Simulation summary

The neutral Se vacancy (site 4 of 6) in Cd5ZnSe6 (space group P1, triclinic) (24-atom cell) was studied in DFT-HSE06, where its computed widest DOS gap near the Fermi level EF equals 1.561 eV and its computed energy gap between occupied and unoccupied states equals 1.561 eV.

A neutral W vacancy (next to 4 Mo and 4 W) in W5Mo2 (space group R-3m) (28-atom cell, W-rich) was studied in DFT-HSE06 (remark: doubtful: it includes the strain energy of another functional's geometry), where its formation energy equals 4.05 eV.

A Si substitutional on Sb in GaAlSb2 (space group C222, orthorhombic) (1 in 16) was studied in DFT (LDA), where its density of electronic states g(E) within roughly 0.4 eV on either side of the Fermi level equals 0.358 states/eV per atom.

Within DFT-r2SCAN, the (001) surface of HfGaAl (space group P4/nmm) (14.0 Å film) is found to have an average distance from each atom to its closest neighbor of 2.722 Å, a distance between the top and bottom atomic planes of the slab of 11.91 Å and a separation of the closest pair of atoms of 2.704 Å.

Within DFT-HSE06, Ni5AuAgIn5 (space group Cm, monoclinic) is found to have a density of electronic states g(E) within roughly 0.4 eV on either side of the Fermi level of 0.333 states/eV per atom.

Cl substituting for S in Ti5S4 (space group I4/m) (1 in 12) was studied in HSE12s, where its density of electronic states g(E) within roughly 0.4 eV on either side of the Fermi level equals 0.508 states/eV per atom.

In the lab, CoSi2 (Fm-3m) shows a volume of 12.87 Å³/atom (diffraction). Within DFT-PBEsol, fluorite-type cobalt disilicide (space group Fm-3m, cubic) is found to have a volume per atom of 12.5 Å³/atom.

MgRh4Zn3 (space group R-3m) was studied in PET-MAD-S 1.6 (machine-learned potential), where its shear modulus (VRH average) equals 73.60 GPa, its E_VRH equals 191.4 GPa, its C11 equals 273.2 GPa, its C12 equals 111.7 GPa, its C13 equals 93.55 GPa and its C33 equals 291.7 GPa.

A (001)-oriented surface of Ca2BiF (space group P2_1/c, monoclinic) (3.4 Å film) was studied in DFT-PBEsol, where its VBM depth below vacuum equals 3.68 eV.

Within DFT (LDA), MoReSn2S8 (space group P1, triclinic) is found to have a density of electronic states g(E) within roughly 0.4 eV on either side of the Fermi level of 0.353 states/eV per atom.

A neutral Se-on-S antisite defect (site 2 of 4) in Pt5S4Se5Te (space group P3m1, trigonal) (45-atom cell, from the pure elements) was studied in r²SCAN+D3(BJ), where its formation energy equals 0.06 eV.

The neutral Te vacancy (site 1 of 4) in Ge4STe3 (space group Cm, monoclinic) (32-atom cell, from the pure elements) was studied in DFT-r2SCAN, where its formation energy equals 1.68 eV.

Ti6VCrMn8 (space group I4/mmm, tetragonal) was studied in DFT-PBEsol, where its E_form equals -0.27 eV atom⁻¹.

Within BEEF-vdW, a (110)-oriented surface of TaPt8 (space group I4/mmm, tetragonal) (17.7 Å film) is found to have a density of electronic states g(E) within roughly 0.2 eV on either side of the Fermi level of 0.962 states/eV per atom.

Within CAM-B3LYP, Sn5Ge11 (space group Pm) (remark: doubtful: the cell isn't fully relaxed) is found to have a computed widest DOS gap near the Fermi level EF of 0.832 eV and a computed energy gap between occupied and unoccupied states of 0.832 eV.

MgBe2Te3 (space group Cc, monoclinic) was studied in DFT-r2SCAN, where its volume per atom equals 26.0 Å³/atom.

A (110)-oriented surface of Ce2Si7 (space group Cmmm, orthorhombic) (22.8 Å film) was studied in DFT-PBEsol, where its WF equals 4.31 eV.

Within r²SCAN+D3(BJ), Pt8Ag (space group I4/mmm, tetragonal) is found to have a density of electronic states g(E) within roughly 0.4 eV on either side of the Fermi level of 1.007 states/eV per atom.

Within DFT (LDA), a slab cut parallel to the (100) plane of HgTlCl (about 9 Å thick (on the ordered crystal's own axes)) is found to have a computed band gap of 1.24 eV.

Within HSE12, a (11-20)-oriented surface of Tl2MnSnCl6 (space group R-3, rhombohedral) (3.7 Å film) (remark: not the ground state) is found to have an EA of 3.74 eV.

A Ti substitutional on In in In2Ga2PAs3 (space group Amm2, orthorhombic) (1 in 8) was studied in r²SCAN+rVV10, where its net spin magnetic moment per cell equals 1 μ_B and its largest local magnetic moment (spin contribution) equals 0.824 μ_B.

A Sb substitutional on Ca in CaTi2O4 (space group Cmcm, orthorhombic) (1 in 6) was studied in DFT-r2SCAN, where its unit-cell parameter a equals 3.096 Å, its unit-cell parameter b equals 9.707 Å, its c lattice constant equals 10.09 Å, its mean dopant-site bond length (CN = 6) equals 2.375 Å and its volume change per atom equals 1.438 %.

Within HSE03, a neutral Y interstitial in Y2Ru3CoSi4 (space group P-4m2) (30-atom cell) is found to have a density of electronic states g(E) within roughly 0.4 eV on either side of the Fermi level of 0.315 states/eV per atom.

Cs2SnCl2At2 (space group I4/mmm, tetragonal) was studied in PET-MAD-S 1.6 (machine-learned potential), where its volume per atom equals 44.0 Å³/atom.